Within DFT-PBE, tantalum pentoxide (space group Cmmm, #65) (remark: without LO-TO splitting) is found to have a top zone-centre optical mode of 833 1/cm.
Experiment gives unstrained CrSi2 (C40, P6222) a hole mass of 5 m_e (density-of-states, approximate). Within DFT-PBEsol, C40 chromium disilicide (uniaxially strained by -1.2% along [0001]) is found to have a harmonic mean of the directional hole effective masses of 1.050 m₀, a strain energy of 2.147 meV atom⁻¹ and a uniaxial stress (+ tensile, − compressive) of -4.926 GPa.
Measurements on unstrained BaSi (Cmcm) find a volume of 30.97 Å³/atom (diffraction). Within DFT-PBEsol, barium monosilicide (space group Cmcm, #63) ((001)-plane biaxial strain: -3%) is found to have an average volume per atom of 29.1 Å3/atom.
Within DFT-PBEsol, ordered MgS0.25Se0.75 (space group Pm, #6) is found to have a Mg-site bond length averaged over the 4 nearest neighbours of 2.540 Å.
As measured, CdSe (sphalerite, F-43m) at ambient pressure has a band gap of 1.7 eV (300 K, direct). zinc-blende cadmium selenide (at p = 2 GPa) was studied in DFT-PBE, where its computed band-gap energy equals 0.58 eV.
Ru3NbO8 (space group Cmmm, #65) (at p = 4 GPa) was studied in GFN1-xTB (tight binding), where its average volume per atom equals 10.4 Å3/atom.
A 2D slab of antimony was studied in DFT (LDA), where its frequency of the highest optical mode at Γ in the computed cell equals 170.9 1/cm.
Within vdW-DF-C09, MgSnO2 (space group Imma, #74) ((001)-plane biaxial strain: +1%) is found to have an average volume per atom of 16.5 Å3/atom.
Within vdW-DF, InCuAgNi3 (space group P-6m2, #187) (at p = 2.5 GPa) is found to have an average volume per atom of 14.6 Å3/atom.
Within DFT-PBE, SnHfSi2O8 (space group P2, #3) ((010)-plane biaxial strain: +1%) is found to have a strain energy of 1.522 meV atom⁻¹ and an average in-plane normal stress (+ tensile, − compressive) of 2.380 GPa.
Within DFT-PBEsol, In3Y (space group Pm-3m, #221) (keeping the YTl3 lattice) is found to have a N(E) within ~0.2 eV of EF of 0.472 states/eV per atom, a G_VRH of 22.85 GPa, a Young's modulus (Voigt–Reuss–Hill average) of 58.76 GPa, a c11 of 75.56 GPa, a c12 of 30.79 GPa and a c44 of 23.17 GPa.
When Cs2SnBrI5 (alloy, Fm-3m) is measured, the band gap is 1.38 eV (film, optical absorption edge). Within PBE+D3, Cs2SnBrI5 (space group I4mm) (+2.4% biaxial strain in the (001) plane) (remark: doubtful: the gap is so narrow that the bands may be crossed or inverted) is found to have a computed band-gap energy of 0.11 eV.
Ga4NPAs2 (space group R3m, #160) was studied in DFT-PBEsol, where its N(E) within ~0.2 eV of EF equals 0.071 states/eV per atom.
CdLi2SiSe4 (space group I-4, #82) was studied in DFT-PBE, where its heat of formation equals -0.83 eV atom⁻¹.
ordered Sn0.5Ge0.5Se0.25Te0.75 (space group Cm, #8) (uniaxially strained by -2% along [001]) was studied in DFT-PBE, where its a equals 14.51 Å, its b equals 4.318 Å, its unit cell dimension c equals 7.604 Å, its calculated density equals 6.002 g/cm³, its average nearest-neighbor distance equals 2.883 Å and its shortest Ge–neighbor distance in the first coordination shell equals 2.871 Å.
Y3TaO7 (space group Cmme) was studied in DFT-PBEsol, where its heat of formation equals -3.29 eV atom⁻¹.